CCrNTi (P1̄), neutral missing Cr atom (next to 4 C and 2 N), calculated in a cell of 32 atoms by r2SCAN meta-GGA => DOS near EF (about ±0.4 eV) 0.229 states/eV per atom, spin polarization around the Fermi energy 2.28 %, total spin magnetic moment of the cell 1.664 Bohr magnetons, maximum local spin moment 2.456 Bohr magnetons
Ag2Ga2S3Te (C2), Pb substituting for Ga, 1 in 8 by DFT-LDA (remark: doubtful: it includes the strain energy of another functional's geometry) => ΔE_sub 1.64 eV
LuS₂Tl (112̄0) (R3̄m), 7.7-Å-thick slab by HSEsol => calculated direct band gap 2.749 eV
BaSr2S3 (Immm), Sc substituting for Sr, 1 in 10 by r2SCAN+SOC => calculated largest energy gap near the Fermi level 2.555 eV, calculated HOMO-LUMO energy gap ΔEHL 0.000 eV
TaRuRh2 (P4/mmm), neutral Rh-on-Ta antisite, 32-atom cell, from the pure elements by HSE06 hybrid DFT (remark: doubtful: it includes the strain energy of another functional's geometry) => energy of formation 3.63 eV
Al₃Ge₂Mn₃Si (Fmm2) by r2SCAN meta-GGA => enthalpy of formation -0.13 eV atom⁻¹
Hf₃N₇Nb₂Zr₂ (R3m), substitutional Sn impurity at the Hf site (site 2 of 3), 16.7% Sn substitution by SG4 => DOS near EF (about ±0.4 eV) 0.307 states/eV per atom
GaMnSn, (001) slab, ~12 Å thick, outermost Sn replaced by Ge by PBEsol+DMFT => calculated band-gap energy 0.00 eV
SSb₂Se₂ (R3m), two-dimensional structure, 1L by PBEsol+D3 (remark: doubtful) => CBM depth below vacuum 5.46 eV
Br₆SeTl₂ (101) (I4/m), 11.8-Å-thick slab by GGA-PBEsol => valence band maximum below the vacuum level 6.49 eV
O₅TaV (Pnma), substitutional Br impurity at the O site (site 1 of 4), substituted fraction x = 1/20 by B3PW91 (remark: doubtful) => calculated largest energy gap near the Fermi level 1.748 eV
TiAl3-type Pd3In (I4/mmm), W substituting for In, 1 in 8 by r2SCAN-L => DOS near EF (about ±0.4 eV) 0.495 states/eV per atom
Ag₂Au₃Sr (P6/mmm), neutral missing Sr atom, supercell size: 36 atoms, reference: pure elements by r2SCAN meta-GGA (remark: doubtful) => energy of formation 2.50 eV
GaHf₄InN₂ (112̄0) (P6̄m2), 4.8-Å-thick slab by HSE06 hybrid DFT (remark: doubtful: it includes the strain energy of another functional's geometry) => surface formation energy 1.90 J/m²
SrZnBi2 (I4/mmm), neutral C interstitial, 32-atom cell by r2SCAN meta-GGA => maximum atomic displacement in the host lattice 0.337 Å
Bi₂I₂SSe (Pm), two-dimensional structure, 2-layer stack by HSE06+D3 => cleavage energy Ecl 0.15 J/m²
P₂Pd₇Sn (Fmmm), substitutional Zn impurity at the Pd site (12-fold site), substituted fraction x = 1/21 by optPBE-vdW => DOS near EF (about ±0.4 eV) 0.507 states/eV per atom
AlIn₃P₂Sb₂ (Fmm2), neutral Sb interstitial, supercell size: 32 atoms, reference: pure elements by GGA-PBEsol => energy of formation 2.52 eV
La₅PSe₄ (100) (I4/mmm), 8.5-Å-thick slab by r2SCAN+rVV10 => surface formation energy 1.19 J/m²
AuGa₂Se₄ (P4̄2m), substitutional Fe impurity at the Ga site, substituted fraction x = 1/8 by r2SCAN+rVV10 => ΔE_sub 1.65 eV
LaRh₄Sc₅ (110) (P4/mmm), 9.1-Å-thick slab by GGA-PBEsol => DOS near EF (about ±0.2 eV) 0.815 states/eV per atom
Co₆ScTi₅ (Immm), neutral Co antisite on the Ti site (site 2 of 3), supercell size: 24 atoms, reference: pure elements by SevenNet-l3i5 (machine-learned potential) => energy of formation 0.85 eV
Ca₅Pb₃Zn (101̄0) (P6₃/mcm), 8.1-Å-thick slab by vdW-DF3-opt1 => DOS near EF (about ±0.2 eV) 1.007 states/eV per atom
zinc(II) selenide (ZnSe), substitutional Sn impurity at the Se site, substituted fraction x = 1/16 by r2SCAN meta-GGA => lattice parameter a 5.701 Å, mean dopant–neighbour distance over the 4 closest atoms 2.610 Å, per-atom volume change ΔV/V0 1.892 %
Fe₄LiP₄U (Cmmm), substitutional S impurity at the P site (site 1 of 2), 8.33% S substitution by HSE06 hybrid DFT => DOS near EF (about ±0.4 eV) 0.369 states/eV per atom
Cu₂MgY₂ (100) (P4/mbm), 11.4-Å-thick slab by HSE06 hybrid DFT (remark: doubtful) => DOS near EF (about ±0.2 eV) 0.664 states/eV per atom
ordered CuTe₀.₅Se₁.₅ (010) (Cc), 11.4-Å-thick slab by TM (remark: doubtful: it includes the strain energy of another functional's geometry) => surface formation energy 0.31 J/m²
LaAgSb2 (P4/nmm), neutral Sb vacancy (4-fold site), 32-atom cell by GGA-PBEsol (remark: doubtful) => DOS near EF (about ±0.4 eV) 0.266 states/eV per atom
AuHS (Aem2), neutral S-on-Au antisite, 48-atom cell by r2SCAN+D4 (remark: doubtful) => total spin magnetic moment of the cell 0.177 Bohr magnetons, maximum local spin moment 0.060 Bohr magnetons
distrontium silicate (Sr₂SiO₄) (Fddd), (010) slab, 12.7-Å-thick slab by HISS => valence band maximum below the vacuum level 6.46 eV
cubic potassium tantalum oxide, substitutional Na impurity at the K site, substituted fraction x = 1/8 by HSE06 hybrid DFT => calculated largest energy gap near the Fermi level 3.587 eV, calculated HOMO-LUMO energy gap ΔEHL 3.587 eV; vs lab value: undoped KTaO3 (Pm-3m): band gap 3.6 eV (powder, diffuse reflectance absorption spectroscopy)
BaPtBiO6 (P312), N substituting for O, 1 in 18 by GGA-PBEsol => DOS near EF (about ±0.4 eV) 0.549 states/eV per atom